Within r²SCAN+U, orthorhombic Ba$_2$MoF$_6$ (space group #64) is found to have a mean atomic volume of 18.8 Å^3/atom.
Cr3Si11O16Se9 (space group P-3m1) was studied in r²SCAN, where its mean atomic volume equals 18.4 Å^3/atom.
Within r²SCAN, CaBe3O4 (space group C2221) is found to have a mean atomic volume of 9.2 Å^3/atom.
Within r²SCAN+rVV10, orthorhombic NaCuPdO$_2$ (space group #74) is found to have a mean atomic volume of 14.2 Å^3/atom.
Within r²SCAN+rVV10, Sr3Mn2ZnP4 (space group P3m1) is found to have a mean atomic volume of 23.8 Å^3/atom.
tetragonal ZrCo$_2$Ge$_2$ (space group #139) was studied in GGA-PBE, where its mean atomic volume equals 14.7 Å^3/atom.
tetragonal NaPd$_4$P$_2$ (space group #129) was studied in r²SCAN+rVV10, where its mean atomic volume equals 15.5 Å^3/atom.
orthorhombic K$_2$LiYP$_2$ (space group #72) was studied in HSEsol, where its mean atomic volume equals 27.2 Å^3/atom.
Within r²SCAN+rVV10, AcICl3 (space group P21/m) is found to have a mean atomic volume of 32.4 Å^3/atom.
Fe2(NH3)2S3 (space group R32) was studied in r²SCAN, where its mean atomic volume equals 14.8 Å^3/atom.
Within GGA-PBE, rhombohedral Zr$_7$Ge$_2$As$_2$Te$_6$ (space group #166) is found to have a mean atomic volume of 26.1 Å^3/atom.
Within r²SCAN+rVV10, trigonal Mg$_2$PtBr$_2$ (space group #164) is found to have a mean atomic volume of 22.9 Å^3/atom.
Within r²SCAN, U4FeSi3 (space group Cm) is found to have a mean atomic volume of 18.1 Å^3/atom.
tetragonal LiGdCuBr$_5$ (space group #82) was studied in r²SCAN+rVV10, where its mean atomic volume equals 27.7 Å^3/atom.
monoclinic MnSnO$_4$ (space group #13) was studied in r²SCAN+rVV10, where its mean atomic volume equals 10.3 Å^3/atom.
Within r²SCAN+U, ZrTiF6 (space group Fm-3m) is found to have a mean atomic volume of 17.6 Å^3/atom. Experimentally, ZrTiF6 (Fm-3m) has a volume of 17.29 Å³/atom (diffraction).
monoclinic strontium iodide (space group #12) was studied in r²SCAN, where its mean atomic volume equals 58.7 Å^3/atom. In the lab, SrI2 (Pbca) shows a volume of 41.45 Å³/atom (diffraction).
Ag2PdI6 (space group P-31m) was studied in r²SCAN+rVV10, where its mean atomic volume equals 31.2 Å^3/atom.
FePd2Au (space group P4/mmm) was studied in r²SCAN, where its mean atomic volume equals 15.0 Å^3/atom.
Within r²SCAN, MnPb8O (space group C2/m) is found to have a mean atomic volume of 27.4 Å^3/atom.
Within r²SCAN+D4, triclinic YSc$_2$Te$_2$Br$_5$ (space group #2) is found to have a mean atomic volume of 34.5 Å^3/atom.
monoclinic CsTe$_4$ (space group #14) was studied in r²SCAN+rVV10, where its mean atomic volume equals 40.5 Å^3/atom.
trigonal CdMoBr$_6$ (space group #149) was studied in r²SCAN+rVV10, where its mean atomic volume equals 29.3 Å^3/atom.
Within r²SCAN+U, RbCr2F6 (space group P4mm) is found to have a mean atomic volume of 15.2 Å^3/atom.